Computed values

Task: estimate the DFT-HSE06 result for Pt3Ag2 (space group I4/mmm).
Answer: calculated bandgap energy 0.00 eV

Q: What does DFT-HSE06 give for the (001) Sr3Pd2Ge4 surface (space group #12) (film thickness 17.5 Å)?
A: The calculated bandgap energy is 0.00 eV.

Measurements on bulk BeGeN2 (Pmc21) find a band gap of 4.9 eV (powder, diffuse reflectance).
Q: What does HISS+SOC give for the (010) BeGeN2 surface (space group #33) (film thickness 14.8 Å)?
A: The calculated bandgap energy is 4.65 eV.

Task: estimate the HSEsol result for Ca4RhAg3 (space group #166).
Answer: calculated bandgap energy 0.00 eV

Task: estimate the DFT-HSE06 result for a 2D form of Ca2HgI4 (space group #166) (2-layer stack).
Answer: calculated bandgap energy 3.91 eV

Task: estimate the GAM result for Cu2Ag4ZnO8 (space group I4/mmm).
Answer: calculated bandgap energy 0.00 eV

Task: estimate the HSE03 result for the (100) surface of Ca2AsH (space group P4/nmm) (8.7 Å film).
Answer: calculated bandgap energy 1.80 eV

Q: What does r2SCAN+D3(BJ) give for MoVS3Se (space group #6)?
A: The calculated bandgap energy is 0.00 eV.

Measurements on bulk TaNi2Al (Heusler, Fm-3m) find a band gap of 0 eV (a metal, no gap).
Task: estimate the DFT-r2SCAN result for the (110) L21 TaNi2Al surface (film thickness 12.6 Å).
Answer: calculated bandgap energy 0.00 eV

Q: What does DFT-HSE06 give for the (010) K2AuCoO4 surface (space group #38) (film thickness 11.1 Å)?
A: The calculated bandgap energy is 3.01 eV.

Q: What does optB88-vdW give for Ca3Pt4Si2 (space group #12)?
A: The calculated bandgap energy is 0.00 eV.

Q: What does DFT-HSE06 give for the (100) surface of AuAg2 (space group Immm) (5.7 Å film)?
A: The calculated bandgap energy is 0.00 eV.

Task: estimate the r2SCAN+SOC result for MgGa2Al2 (space group #139).
Answer: calculated bandgap energy 0.00 eV

Q: What does vdW-DF3-opt1 give for CaZnPH (space group #166)?
A: The calculated bandgap energy is 0.70 eV.

Q: What does DFT-HSE06 give for the (010) Ba3In2As4 surface (space group #12) (film thickness 8.8 Å)?
A: The calculated bandgap energy is 1.01 eV.

Task: estimate the DFT-HSE06 result for the (110) TiMnRhGe surface (space group #216) (film thickness 10.5 Å) (remark: doubtful).
Answer: calculated bandgap energy 0.00 eV

Q: What does r2SCAN+SOC give for the (110) ThSb surface (space group #221) (film thickness 16.2 Å)?
A: The calculated bandgap energy is 0.00 eV.

Q: What does DFT-PBEsol give for the (100) Au3InSb2 surface (space group #139) (film thickness 4.0 Å)?
A: The calculated bandgap energy is 0.00 eV.

Q: What does DFT-r2SCAN give for the (110) Ta2Nb2Ru surface (space group #139) (film thickness 6.8 Å)?
A: The calculated bandgap energy is 0.00 eV.

Task: estimate the HISS result for the (0001) Ca2RuZn6 surface (space group #164) (film thickness 17.4 Å).
Answer: calculated bandgap energy 0.00 eV

Q: What does DFT-HSE06 give for La2TiN2S2 (space group I4/mmm)?
A: The calculated bandgap energy is 1.30 eV.

Task: estimate the optB88-vdW result for a film, in (001) orientation, of LaRuIn4 (thickness ≈ 15 Å, indices referred to the ordered cell).
Answer: calculated bandgap energy 0.00 eV

Q: What does DFT-r2SCAN give for the (100) Pb3Sn2S4Se surface (space group #107) (film thickness 6.2 Å) (remark: doubtful: the cells may differ in a second way, such as a distortion that only some of them made, so their differences needn't come from the stated change)?
A: The calculated bandgap energy is 0.42 eV.

Measurements on bulk CrSi2 (C40, P6222) find a band gap of 0.35 eV (single crystal).
Q: What does rSCAN give for the (0001) C40 CrSi2 surface (space group #180) (film thickness 10.5 Å)?
A: The calculated bandgap energy is 0.00 eV.

Task: estimate the DFT-PBEsol result for InAl4P4As (space group #44).
Answer: calculated bandgap energy 1.16 eV

Task: estimate the HISS result for the (010) surface of Ti3Pt2PdZn2Al (space group Amm2) (12.8 Å film).
Answer: calculated bandgap energy 0.00 eV

Experimentally, bulk Mo2C (phase not stated) has a band gap of 0 eV (a metal, no gap).
Task: estimate the BEEF-vdW result for the (11-20) Mo2C surface (space group #166) (film thickness 10.4 Å).
Answer: calculated bandgap energy 0.00 eV

Q: What does PBEsol+SOC give for U4SbPN4 (space group #65)?
A: The calculated bandgap energy is 0.00 eV.

Q: What does DFT-PBEsol give for a film, in (110) orientation, of ordered Hf0.5Zr0.5Ag (around 7 angstroms thick, outermost zirconium swapped out for titanium)?
A: The calculated bandgap energy is 0.00 eV.

Q: What does DFT-HSE06 give for the (100) SrCuGaN surface (space group #129) (film thickness 7.5 Å)?
A: The calculated bandgap energy is 0.00 eV.

Task: estimate the HISS result for Ba4In2O (space group #141).
Answer: calculated bandgap energy 0.00 eV

Task: estimate the DFT-HSE06 result for the (010) HfGeN2O surface (space group #9) (film thickness 12.3 Å).
Answer: calculated bandgap energy 2.98 eV